SiSn (P3m1) / PET-OMat-S (machine-learned potential) / K_0: 52 GPa
AuNiPd4Sn4 (Pm, #6) / MACE-MPA-0 (machine-learned potential) / K_0: 99 GPa
body-centered cubic rubidium / PBEsol+D3 / K_0: 4 GPa; vs measured: bulk modulus = 3 GPa
BaSrCa2As2O (I4mm) / DFT-PBEsol / K_0: 53 GPa
Au6CdPt (I4/mmm, #139) / MACE-MPA-0 (machine-learned potential) / K_0: 133 GPa
Sc3Cd2In (P4/mmm) / BEEF-vdW / K_0: 64 GPa
FeMnPt2 (Pmmm, #47) / rVV10 (remark: not the ground state) / K_0: 167 GPa
CuHg2InS4 (Cm) / PET-MAD-S 1.6 (machine-learned potential) / K_0: 58 GPa
gallium tantalate (GaTaO4) (Cmmm, #65) / DFT-r2SCAN / K_0: 219 GPa
Sc2Pd3ZnSi4 (P-4m2) / DFT-r2SCAN / K_0: 137 GPa
calcium hexaboride (CaB6) (Pm-3m, #221), on the lattice of BaB6 / PET-MAD-S 1.6 (machine-learned potential) / K_0: 118 GPa; vs measured: unstrained CaB6 (Pm-3m): bulk modulus = 170 GPa (powder, synchrotron XRD in a diamond anvil cell at room temperature)
A-site-ordered perovskite Cu3O12Sn4Sr / DFT-PBEsol / K_0: 185 GPa
Nb8Ru3Zn (P4/mmm) / DFT-r2SCAN / K_0: 207 GPa
AlInNa2Te4 (I-4, #82) / WC / K_0: 19 GPa
Rh5Fe (P4/mmm) / PET-OMat-S (machine-learned potential) (remark: not the ground state) / K_0: 72 GPa
CdPbS4Sn2 (Cmmm, #65) / vdW-DF-cx / K_0: 64 GPa
Cd3Ni2Zr (P6/mmm, #191) / PET-OMat-S (machine-learned potential) / K_0: 106 GPa
Zn5S4Te (I-4) / Stillinger-Weber (force field) / K_0: 78 GPa
Li3Pd2PtSi3Y3 (Cc, #9) / PET-OMAD-S (machine-learned potential) / K_0: 101 GPa
NbPt2V (P4/mmm, #123) / PET-OMat-S (machine-learned potential) / K_0: 226 GPa
ScSe4Tl2Y (P-1, #2), P-1 order / PET-MAD-S 1.6 (machine-learned potential) / K_0: 41 GPa
HfLu5N6 (C2/m, #12) / PET-OMat-S (machine-learned potential) / K_0: 192 GPa
CaGaIrSn (Cmc2_1, #36) / SevenNet-0 (machine-learned potential) / K_0: 68 GPa
Ag4Pd5 (C2/m, #12) / PET-OMAD-S (machine-learned potential) / K_0: 149 GPa
Ni2Ru5Si4 (P3m1, #156) / PET-OMat-S (machine-learned potential) / K_0: 221 GPa
GeHg8 (I4/mmm, #139), on the lattice of Au8Ge / DFT-r2SCAN / K_0: 205 GPa
Ba6LiMg (I4/mmm, #139) / DFT-r2SCAN / K_0: 10 GPa
Al3NiTi2 (R-3m, #166) / DFT-PBEsol / K_0: 137 GPa
WNi4Al (F-43m), on the lattice of WMn4Al / MACE-MPA-0 (machine-learned potential) / K_0: 186 GPa
Al2La3O9Ti (P-3m1, #164) / MACE-MPA-0 (machine-learned potential) / K_0: 196 GPa
Au8Mg (I4/mmm, #139) / EAM (force field) / K_0: 141 GPa
Mn2NbW (Pm-3m, #221) / DFT-PBEsol / K_0: 275 GPa